Computed values

According to PET-OMat-S (machine-learned potential), Al$_2$Ga$_2$PAs$_3$ (space group Cm) has a formation energy of -0.43 eV per atom.

At the DFT (LDA) level, gallium(III) antimonide (GaSb) (space group P4/nmm) shows a formation energy of 0.18 eV per atom. In the lab, GaSb (F-43m) shows a formation enthalpy of -41.9 kJ/mol.

At the PW91 level, In2Sc5AlN8 (space group P3m1) (remark: doubtful: it includes the strain energy of another functional's geometry) shows a formation energy of -1.20 eV per atom.

At the DFT-PBE level, Al$_2$In$_4$As$_3$Sb$_3$ (space group P3m1) (remark: doubtful: it includes the strain energy of another functional's geometry) shows a formation energy of -0.18 eV per atom.

According to DFT (r2SCAN), NbTiSr$_2$O$_6$ (space group P4/mmm) has a formation energy of -3.34 eV per atom.

At the DFT (r2SCAN) level, Sr2Ga3Al5 (space group P2) (remark: doubtful: it includes the strain energy of another functional's geometry) shows a formation energy of -0.36 eV per atom.

According to DFT-PBE, Co3Al4 (space group C2/m) has a formation energy of -0.20 eV per atom.

At the SCAN level, CaCo2As2 (space group I4/mmm) (remark: doubtful: it includes the strain energy of another functional's geometry) shows a formation energy of -0.64 eV per atom.

According to PBEsol+D3, LiO3Cl (space group P21/m) (remark: doubtful: it relaxed to a cell whose proportions differ from the given one's by over 8%) has a formation energy of -0.89 eV per atom. In experiments on LiO3Cl (phase not stated), the formation enthalpy is -0.7649 eV/atom (298 K).

According to DFT (r2SCAN), SnAl$_2$BaO$_6$ (space group I-42m) has a formation energy of -2.62 eV per atom.

According to DFT-PBEsol, AlNiLa$_2$O$_6$ (space group P4/mmm) has a formation energy of -2.79 eV per atom.

According to DFT-PBE, SnTiBa$_2$O$_6$ (space group Amm2) has a formation energy of -2.58 eV per atom.

At the SevenNet-l3i5 (machine-learned potential) level, Zr$_5$S$_7$Se$_3$ (space group P3m1) (remark: doubtful: it includes the strain energy of another functional's geometry) shows a formation energy of -1.43 eV per atom.

At the DFT-PBE level, Al12NiTm2 (space group P4/nbm) shows a formation energy of -0.26 eV per atom.

At the DFT-PBEsol level, FeSrCO$_2$ (space group P4/mmm) shows a formation energy of -0.86 eV per atom.

At the optB88-vdW level, Hf2W2N5 (space group C2/m) (remark: doubtful: it includes the strain energy of another functional's geometry) shows a formation energy of -1.32 eV per atom.